Calculated properties

orthorhombic lanthanum(III) oxide (La2O3) (Pnma) was studied in r2SCAN, where its cell length a equals 6.304 Å, its lattice constant b equals 3.600 Å, its c-axis length equals 13.96 Å, its mass per unit volume equals 6.829 g/cm^3, its average nearest-neighbor distance equals 2.419 Å and its average nearest-neighbor distance around La (CN = 6) equals 2.500 Å. Experimentally, La2O3 (P-3m1) has a density of 6.51 g/cm³ (approximate). cubic LiHfPtAl (F-43m) was studied in r2SCAN, where its cell length a equals 6.279 Å, its mass per unit volume equals 10.93 g/cm^3 and its average nearest-neighbor distance equals 2.719 Å. Within HSE06, monoclinic rubidium hexafluorophosphate (RbPF6) (C2/m) is found to have a calculated bandgap of 9.7 eV. rhombohedral B4AlP3As2 (R3m) was studied in r2SCAN, where its calculated bandgap equals 0.4 eV. rhombohedral dititanium nitride (Ti2N) (R-3m) was studied in PET-OMAD-S (machine-learned potential), where its volume equals 12 Å³ per atom. Experiment gives Ti2N (I41/amd) a volume of 12.58 Å³/atom (diffraction). Within r2SCAN, Ti2Hf2CN3 (Imm2) (on the lattice of Ti2Nb2CN3) is found to have a ρ(300 K) of 16 μΩ·cm. Within LDA, cubic ordered Na0.25Li0.75H (Pm-3m) is found to have an arithmetic mean of the Voigt and Reuss shear moduli of 36.70 GPa, a VRH Young's modulus of 82.00 GPa, an ω_max(Γ) of the simulation cell of 1184 cm⁻¹, a mixing energy relative to LiH and NaH in the Fm-3m structure of 58.66 meV/atom, a Poisson's ratio νH in the Hill approximation of 0.117 and a vL (polycrystal) of 8.810 km s⁻¹. Within mBEEF, tetragonal PbSiO4 (I-4) is found to have a calculated minimum direct band gap of 2.783 eV. trigonal zinc hexafluorostannate (ZnSnF6) (P312) was studied in PBEsol (remark: without LO-TO splitting), where its highest Γ-point phonon frequency equals 579 cm⁻¹. Within r2SCAN, tetragonal Y3Si2 (P4/mbm) is found to have a mass per unit volume of 4.495 g/cm^3, an average nearest-neighbor distance of 2.811 Å, a cell length a of 7.496 Å, a c-axis length of 4.245 Å and a mean distance between the Y site and its first-shell neighbors of 3.057 Å. Ca2SiO4 (P21/m) was studied in r²SCAN+D3(BJ)-ATM, where its lowest q = 0 optical phonon frequency ν_opt (minus sign if imaginary) equals -88.41 cm⁻¹, its average high-frequency dielectric constant equals 2.981 and its long-wavelength refractive index n∞ averaged over polarisation directions equals 1.726. Experiment gives Ca2SiO4 (larnite) a refractive index of 1.715 (at 589 nm, single tabulated value). orthorhombic BaCd2F6 (Immm) was studied in optB88-vdW, where its calculated minimum direct band gap equals 3.615 eV.